cubic Mg2Si (space group Fm-3m) / PET-MAD, Reuss's bound at 300 K, on a structure that the potential relaxed and DFT didn't / compression modulus: 54 GPa [measured: bulk modulus = 55 GPa]
monoclinic NdPO4 (space group P21/c) / rev-vdW-DF2 / compression modulus: 122 GPa [measured: bulk modulus = 127 GPa (polycrystal)]
β-AgI / GGA-PBE / compression modulus: 26 GPa [measured: bulk modulus = 24 GPa (B4, 295 K)]
hexagonal ReB4 (space group P63/mmc) / rVV10, Reuss's bound, as under hydrostatic pressure / compression modulus: 294 GPa
matlockite-type BaClF (space group P4/nmm) / RPBE / compression modulus: 33 GPa [measured: bulk modulus = 44 GPa (single crystal, 298 K, ultrasonic pulse echo and Brillouin scattering)]
rock-salt YbSe / PBEsol, Reuss's bound at 300 K, on the crystal relaxed again in that / compression modulus: 56 GPa [measured: bulk modulus = 61 GPa]
Gd3Ga5O12 (space group Ia-3d) / PBE0 / compression modulus: 172 GPa [measured: bulk modulus = 173.02 GPa (garnet, single crystal, 293 K, Hill average of single-crystal constants, adiabatic, ultrasonic pulse)]
rutile FeF2 (space group P42/mnm) / PBE0 / compression modulus: 104 GPa [measured: bulk modulus = 99.6 GPa (rutile, isothermal, converted from adiabatic, ultrasonic)]
calcite CaCO3 (space group R-3c) / vdW-DF-cx / compression modulus: 79 GPa [measured: bulk modulus = 76.8 GPa (calcite, isotropic polycrystal average)]
antifluorite Mg2Ge (space group Fm-3m) / RPBE / compression modulus: 47 GPa [measured: bulk modulus = 54.6 GPa (Voigt average from measured stiffnesses)]
B2 AlCo (space group Pm-3m) / MS2 / compression modulus: 165 GPa [measured: bulk modulus = 162 GPa (CsCl type)]
Ti2CS MAX phase / LAK / compression modulus: 183 GPa [measured: bulk modulus = 145 GPa (sound velocities)]
Mn2SiO4 (space group Pnma) / r²SCAN+rVV10 / compression modulus: 134 GPa [measured: bulk modulus = 129.8 GPa (single crystal, 295 K, Brillouin spectroscopy)]
D03 Fe3Ga (space group Fm-3m) / vdW-DF-cx / compression modulus: 197 GPa
Ge-I / r²SCAN / compression modulus: 72 GPa [measured: bulk modulus = 75.8 GPa]
Co3Al2Si3O12 (space group Ia-3d) / revPBE+D3 (remark: D3 may have made this false) / compression modulus: 172 GPa